Computed values

According to SCAN, strontium metatantalate (SrTa₂O₆) (Pnma) has a cell length a of 11.006 Å, a unit-cell parameter b of 7.606 Å and a unit-cell parameter c of 5.602 Å. Measurements on it find a = 11.013, b = 7.632, c = 5.621 Å (diffraction, on the paper's own axes).
At the PBEsol level, B2 ScAl (Pm-3m) shows a cell length a of 3.345 Å. Measurements on it find a = 3.45 Å (CsCl type, 298 K).
At the revPBE+D3 level, BaCoF₄ (Cmc2₁) shows a cell length a of 4.243 Å, a unit-cell parameter b of 14.860 Å and a unit-cell parameter c of 5.924 Å. Experiment gives BaCoF4 (Cmc21) a = 4.217, b = 14.657, c = 5.866 Å (296 K, diffraction, on the paper's own axes).
According to PBE0, spinel tricobalt tetrasulfide has a cell length a of 9.553 Å. As measured, Co3S4 (Fd-3m) has a = 9.43 Å (linnaeite).
According to r²SCAN+rVV10, orthorhombic copper germanate has a cell length a of 8.230 Å, a unit-cell parameter b of 2.947 Å and a unit-cell parameter c of 4.819 Å. Measurements on CuGeO3 (Pmma) find a = 8.47 Å (295 K, b of the source's Pbmm setting, on the paper's own axes).
According to r²SCAN+D4, MgCu2-type lanthanum dialuminide has a cell length a of 8.106 Å. When it is measured, a = 8.16 Å (C15 (Cu2Mg type)).
At the optB86b-vdW level, chalcopyrite silver indium telluride shows a cell length a of 6.499 Å and a unit-cell parameter c of 12.871 Å. In the lab, AgInTe2 (I-42d) shows a = 6.42, c = 12.59 Å (chalcopyrite, 298 K).
According to r²SCAN, potassium metasilicate (K₂SiO₃) (P2₁/c) has a cell length a of 6.260 Å, a unit-cell parameter b of 12.767 Å, a unit-cell parameter c of 15.739 Å and a beta of 107.36 °.
According to vdW-DF3-opt2, Na2SrGeS4 (R3c) has a cell length a of 23.465 Å and a unit-cell parameter c of 6.924 Å. Measurements on it find a = 23.543, c = 6.946 Å (296 K, diffraction).
At the HSE06 level, calcium dialuminate (CaAl₄O₇) (C2/c) shows a cell length a of 12.869 Å, a unit-cell parameter b of 8.881 Å, a unit-cell parameter c of 5.447 Å and a beta of 106.49 °. When it is measured, a = 12.894, b = 8.89, c = 5.449 Å (powder, X-ray diffraction, on the paper's own axes).
At the SCAN level, SrHI₃O₉ (P2₁/c) shows a cell length a of 7.031 Å, a unit-cell parameter b of 15.993 Å, a unit-cell parameter c of 7.338 Å and a beta of 93.12 °.
According to revTPSS, lillianite (Pb₃Bi₂S₆) has a cell length a of 4.097 Å, a unit-cell parameter b of 13.400 Å and a unit-cell parameter c of 20.788 Å. Experiment gives it a = 4.09, b = 13.58, c = 20.51 Å (diffraction, on the paper's own axes).
At the PBEsol level, rock-salt LiCl (Fm-3m) shows a cell length a of 5.064 Å. Experiment gives LiCl (Fm-3m) a = 5.15 Å (rock salt).
At the vdW-DF2 level, black orthorhombic cesium lead iodide shows a cell length a of 9.406 Å, a unit-cell parameter b of 12.837 Å and a unit-cell parameter c of 8.602 Å. Measurements on it find a = 10.434, b = 4.79, c = 17.761 Å (293 K, diffraction, on the paper's own axes).
At the BEEF-vdW level, cobalt triphosphide skutterudite shows a cell length a of 7.743 Å. Experiment gives it a = 7.707 Å (skutterudite, 298 K).
According to PBE, BaY₂ZnO₅ (Pnma) has a cell length a of 12.407 Å, a unit-cell parameter b of 5.745 Å and a unit-cell parameter c of 7.139 Å. Measurements on it find a = 12.324, b = 5.706, c = 7.068 Å (diffraction, on the paper's own axes).
At the PBE0 level, thulium orthoferrite (TmFeO₃) (Pnma) shows a cell length a of 5.542 Å, a unit-cell parameter b of 7.564 Å and a unit-cell parameter c of 5.205 Å. Experiment gives it a = 5.576, b = 7.584, c = 5.251 Å (diffraction, on the paper's own axes).
At the PBE level, orthorhombic perovskite strontium hafnate (Pnma) shows a cell length a of 5.846 Å, a unit-cell parameter b of 8.225 Å and a unit-cell parameter c of 5.806 Å. As measured, it has a = 4.069 Å (perovskite, pseudocubic one-formula cell, on the paper's own axes).
According to r²SCAN+D4, α-tin selenide has a cell length a of 11.668 Å, a unit-cell parameter b of 4.122 Å and a unit-cell parameter c of 4.654 Å. Experiment gives SnSe (Pnma) a = 11.48 Å (orthorhombic Pnma, Pnma setting, powder X-ray diffraction, on the paper's own axes).
At the PBE0 level, Ti₅Ge₃ (P6₃/mcm) shows a cell length a of 7.509 Å and a unit-cell parameter c of 5.170 Å. In experiments on it, a = 7.552, c = 5.234 Å (Mn5Si3 type (D8_8), X-ray diffraction).
According to vdW-DF-cx, AuCu3-type TmPt₃ has a cell length a of 4.040 Å. Measurements on it find a = 4.042 Å (ordered Cu3Au type).
According to r²SCAN0, La₃LuSe₆ (Pnnm) has a cell length a of 14.746 Å, a unit-cell parameter b of 17.739 Å and a unit-cell parameter c of 4.180 Å. In the lab, La3LuSe6 (Pnnm) shows a = 14.62, b = 17.574, c = 4.154 Å (single crystal, 193 K, single-crystal X-ray diffraction, on the paper's own axes).
At the HSEsol level, Nd₃Ni₁₃B₂ (P6/mmm) shows a cell length a of 4.932 Å and a unit-cell parameter c of 10.897 Å. When it is measured, a = 5.026, c = 10.959 Å (298 K).
At the PBEsol level, omeiite (OsAs₂) (Pnnm) shows a cell length a of 5.420 Å, a unit-cell parameter b of 6.187 Å and a unit-cell parameter c of 3.007 Å. As measured, it has a = 5.412, b = 6.19, c = 3.013 Å (diffraction, on the paper's own axes).
According to PBEsol, rhombohedral SbI3 (R-3) has a cell length a of 7.429 Å and a unit-cell parameter c of 20.685 Å. In the lab, it shows a = 7.47 Å (hR8).
According to revPBE+D3, B1 rubidium iodide has a cell length a of 7.382 Å. Experimentally, RbI (Fm-3m) has a = 7.32 Å (rocksalt).
According to r²SCAN+D4, cesium bismuth bromide perovskite has a cell length a of 7.970 Å and a unit-cell parameter c of 9.875 Å. In the lab, it shows a = 7.972, c = 9.867 Å (diffraction).
At the optB86b-vdW level, layered perovskite Sr2RuO4 (I4/mmm) shows a cell length a of 3.853 Å and a unit-cell parameter c of 12.788 Å. Experiment gives Sr2RuO4 (I4/mmm) a = 3.87, c = 12.74 Å.
At the HSE06+D3 level, WAl4 (Cm) shows a cell length a of 5.171 Å, a unit-cell parameter b of 17.471 Å, a unit-cell parameter c of 5.131 Å and a beta of 99.68 °.
According to r²SCAN, CrB (Cmcm) has a cell length a of 2.905 Å, a unit-cell parameter b of 7.815 Å and a unit-cell parameter c of 2.912 Å. Experiment gives it a = 2.969, b = 7.858, c = 2.932 Å (diffraction, on the paper's own axes).
According to r²SCAN0, tetragonal tungsten monoboride has a cell length a of 3.113 Å and a unit-cell parameter c of 16.826 Å. Experimentally, it has a = 3.115, c = 16.93 Å (α, MoB type).
At the BLYP level, RbPSe₆ (Pca2₁) (remark: it relaxed far from the starting structure) shows a cell length a of 12.974 Å, a unit-cell parameter b of 10.969 Å and a unit-cell parameter c of 13.008 Å. Experiment gives it a = 11.776, b = 6.858, c = 11.46 Å (293 K, diffraction, on the paper's own axes).